Crystal & Symmetry & System & experiment & Functional & Volume [Å3/atom] \\
\hline
rhombohedral Ni2AuSn4 & R-3m & - & - & r²SCAN & 19.7 \\
SnGe2C3Si2 & P1 & -1.2% biaxial strain in the (001) plane & - & GGA-PBEsol & 14.1 \\
triclinic MgGa2SSe3 & P1 & - & - & PBEsol+D3 & 23.4 \\
tetragonal Au3PS4 & I-42m & - & - & r²SCAN & 21.0 \\
rhombohedral InGa3S4 & R3m & at 4 GPa & - & rev-vdW-DF2 & 21.0 \\
monoclinic Ba4PtAu & C2/m & - & - & SOGGA & 44.2 \\
Zr2RuPt3Si4 & P-4m2 & at 20 GPa & - & r²SCAN & 14.7 \\
tetragonal RuRh2Ga3 & P4/mmm & - & - & MACE-MPA-0 (machine-learned potential) & 14.0 \\
delta-Pd2Al3 & - & +1% uniaxial strain along [1-100] & - & GGA-PBEsol & 15.9 \\
B8 barium monoxide & - & at 4 GPa & - & GGA-PBEsol & 19.3 \\
In2Al2PAs3 & P3m1 & - & - & GGA-PBEsol & 24.8 \\
monoclinic In2ZrSe3 & P21/m & -1.2% biaxial strain in the (010) plane & - & r2SCAN+rVV10 & 26.6 \\
tetragonal GdAgOSe & P4/nmm & - & - & HSE & 18.7 \\
tetragonal ScZnBi & I4/mmm & - & - & PET-MAD-S 1.6 (machine-learned potential) & 23.1 \\
C4H8N10O8 & P-1 & at 3 GPa & C4H8N10O8 (P-1) at ambient pressure: volume 9.79 Å³/atom (296 K, diffraction) & rVV10 & 8.7 \\
hexagonal scandium trifluoride & P63/mmc & - & ScF3 (Pm-3m): volume 16.15 Å³/atom (300 K, diffraction) & BEEF-vdW & 10.5 \\
V2PtNi3 & P4/mmm & - & - & PET-OMat-S (machine-learned potential) & 12.4 \\
triclinic C3H6N10O3 & P1 & at 4 GPa & C3H6N10O3 (P1) at ambient pressure: volume 9.53 Å³/atom (296 K, diffraction) & HSE06+D3(BJ) & 8.2 \\
rhombohedral Ca2Co3Cd & R-3m & - & - & GGA-PBEsol & 16.9 \\
orthorhombic La2FeSn & Pnma & - & - & GGA-PBEsol & 26.5 \\
monoclinic SnHfO4 & Cc & - & - & r²SCAN & 29.2 \\
hexagonal niobium monosulfide & P-6m2 & +2% biaxial strain in the (10-10) plane & unstrained NbS (P-6m2): volume 15.55 Å³/atom (diffraction) & GGA-PBEsol & 15.5 \\
monoclinic Cd3ZnS2Te2 & Pm & - & - & r²SCAN & 28.5 \\
monoclinic Sn7Si5 & Pm & - & - & PET-MAD-S 1.6 (machine-learned potential) & 28.2 \\
trigonal MgCd2F6 & P-31m & - & - & r²SCAN & 13.1 \\
mitrofanovite Pt3Te4 & - & at 2 GPa & Pt3Te4 (R-3m) at ambient pressure: volume 23.21 Å³/atom (diffraction) & GGA-PBEsol & 22.5 \\
orthorhombic LiHg2TlTe4 & Fmm2 & - & - & PET-OMAD-S (machine-learned potential) & 34.0 \\
NbS2 & P-6m2 & at 1 GPa & - & r2SCAN+D3(BJ) & 20.3 \\
tetragonal WRu5Al4 & P4/mmm & - & - & HSEsol & 13.3 \\
tetragonal YO2 & P42/mnm & - & YO2 (P21/c): volume 17.16 Å³/atom (diffraction) & GGA-PBEsol & 15.2 \\
hexagonal HfWN2 & P-6 & - & - & r²SCAN & 11.5 \\
orthorhombic Cd4Zn4Se7Te & Pmm2 & - & - & r²SCAN & 26.4 \\